Simulation summary

According to TPSSh, CaSnO3 [R-3] (-3% biaxial strain in the (0001) plane) has a calculated direct gap E$_{g}$,dir of 4.865 eV.
At the mTASK level, BiAs$_{7}$S$_{12}$ [Pm] (under biaxial strain of +1.6% in the (010) plane) shows a calculated direct gap E$_{g}$,dir of 1.696 eV.
According to HSE06 hybrid DFT, Cd$_{3}$Mg$_{3}$S$_{2}$Te$_{4}$ [P3m1] has a calculated direct gap E$_{g}$,dir of 1.271 eV.
At the AM05 level, Sc$_{3}$AlO$_{6}$ [R3] shows a calculated direct gap E$_{g}$,dir of 4.440 eV.
At the evGW0@PBEsol level, Hf$_{2}$RuPdP$_{2}$ [I$\bar{4}$2d] shows a calculated direct gap E$_{g}$,dir of 0.855 eV.
When Cs2AgBiBr6 (Fm-3m) is measured, the smallest direct gap is 2.5 eV (film, optical absorption). At the HSE06@PBE level, Cs2AgBiBr6 [Fm-3m] shows a calculated direct gap E$_{g}$,dir of 3.217 eV.
When unstrained SrTaNO2 (I4/mcm) is measured, the band gap is 2.1 eV. According to DFT (PBEsol), SrTaNO$_{2}$ [Ima2] (under biaxial strain of -1.5% in the (001) plane) has a calculated direct gap E$_{g}$,dir of 1.028 eV.
According to M05-2X, Rb$_{2}$PbI$_{4}$ [C2/m] has a calculated direct gap E$_{g}$,dir of 5.892 eV.
According to HSE06+D3(BJ), CI$_{2}$OS [P2$_{1}$/c] has a calculated direct gap E$_{g}$,dir of 3.029 eV, a m$_{h}$* (harmonic average over directions) of 1.550 m0, a G$_{VRH}$ of 5.29 GPa, a Hill-averaged Young's modulus of 13.30 GPa and a ν$_{H}$ of 0.258.
At the HSE06 hybrid DFT level, SrCaY4O8 [F-43m] (ε_biax = -2.4% in the (001) plane, all other strains zero) shows a calculated direct gap E$_{g}$,dir of 5.970 eV.
At the HISS level, C$_{30}$H$_{36}$Br$_{2}$N$_{2}$O$_{4}$ [P$\bar{1}$] (under 1 GPa) shows a calculated direct gap E$_{g}$,dir of 2.857 eV.
At the OFR2 level, K$_{2}$ZrTiO$_{6}$ [Cm] (under uniaxial strain of +1.6% in the [100] direction, other dimensions fixed) shows a calculated direct gap E$_{g}$,dir of 2.507 eV.
According to r2SCAN50, TeO$_{3}$ [P6$_{3}$22] has a calculated direct gap E$_{g}$,dir of 5.270 eV and a median optical transition energy of 13.85 eV.
At the RS-DDH level, CaK$_{2}$Se$_{2}$ [P$\bar{3}$m1] (under biaxial strain of +1.6% in the (10$\bar{1}$0) plane) shows a calculated direct gap E$_{g}$,dir of 3.470 eV.
According to HSE06 hybrid DFT, K$_{2}$O [P4$_{2}$/mnm] has a calculated direct gap E$_{g}$,dir of 1.877 eV.
According to r2SCANh, LiH$_{3}$O$_{2}$ [C2/m] has a calculated direct gap E$_{g}$,dir of 6.697 eV.
According to HSE06 hybrid DFT, Sn$_{4}$H$_{8}$N$_{2}$S$_{2}$ [C2/c] (under biaxial strain of +1% in the (001) plane) has a calculated direct gap E$_{g}$,dir of 2.857 eV.
When unstrained ZrO2 (monoclinic, P21/c) is measured, the smallest direct gap is 5.3 eV (electron energy loss spectroscopy). At the TPSSh level, orthorhombic-I ZrO$_{2}$ [Pbca] (strained +4.5% in shear between [010] and [001]) shows a calculated direct gap E$_{g}$,dir of 4.902 eV.
At the HSE06 hybrid DFT level, Ag4SiGeS6 [P1] (+2% uniaxial strain along [100]) shows a calculated direct gap E$_{g}$,dir of 1.907 eV.
According to HSE06 hybrid DFT, BaSrTiS4 [I4mm] (on the lattice of BaSrZrS4) has a calculated direct gap E$_{g}$,dir of 0.991 eV.
According to HSE03, Pb$_{5}$CdSeTe$_{5}$ [P3m1] (under biaxial strain of -1.6% in the (0001) plane) has a calculated direct gap E$_{g}$,dir of 1.026 eV.
At the HSE06 hybrid DFT level, SrGeCl$_{6}$ [Fm$\bar{3}$m] shows a calculated direct gap E$_{g}$,dir of 2.996 eV, a G$_{VRH}$ of 8.49 GPa, a Hill-averaged Young's modulus of 22.81 GPa, an elastic stiffness constant C$_{11}$ of 59.94 GPa, an elastic stiffness constant C$_{12}$ of 6.30 GPa and an elastic stiffness constant C$_{44}$ of 2.90 GPa.
At the HSE06@PBE level, perovskite LuGaO3 [Pnma] shows a calculated direct gap E$_{g}$,dir of 5.549 eV.
At the DFT (PBEsol) level, CdSc$_{2}$O$_{4}$ [Fd$\bar{3}$m] (under 4 GPa) shows a calculated direct gap E$_{g}$,dir of 2.912 eV.